DFT results

Calculations on manganese(III) oxide (Pbcn) with r²SCAN+rVV10 yield a largest atomic moment of 3.20 μB, a magnetisation of 0.00 T and a lead of parallel spins over the best other order of -47 meV per magnetic atom. In experiments on Mn2O3 (Pbca), the ordered moment is 3.5 μB (for Mn, 2 K, neutron powder diffraction).
Calculations on RhMoGe (P-62m) with DFT-r2SCAN yield a net magnetic moment of 0.11 μB/atom.
Calculations on Ru₄CaB₄ (P4₂/n) with DFT-PBE yield a density of 7.21 g/cm³, a cohesive energy of 6.35 eV/atom and a states at Fermi level of 0.89 per eV per atom.
With DFT-r2SCAN, we obtain for Ga₄Au₄Sr (P4/nbm) a density of 10.09 g/cm³, an energy above competing phases of 29 meV/atom, a cohesive energy of 3.41 eV/atom and a states at Fermi level of 0.17 per eV per atom.
Calculations on diiron arsenide (Pnma) with DFT-r2SCAN yield a formation energy of -0.02 eV/atom.
With DFT-r2SCAN, we obtain for ReCr₂O₆ (P4₂/mnm) a largest atomic moment of 2.38 μB, a magnetisation of 0.89 T and a lead of parallel spins over the best other order of 4 meV per magnetic atom. When it is measured, the ordered moment is 1.63 μB (for Cr, 2 K, neutron powder diffraction).
With r²SCAN+U, we obtain for CrLi₂Cl₄ (Cmce) a formation energy of -1.74 eV/atom.
Calculations on Tl2Ag2SiS4 (C2/c) with r²SCAN+rVV10 yield a volume of 23.4 Å³/atom.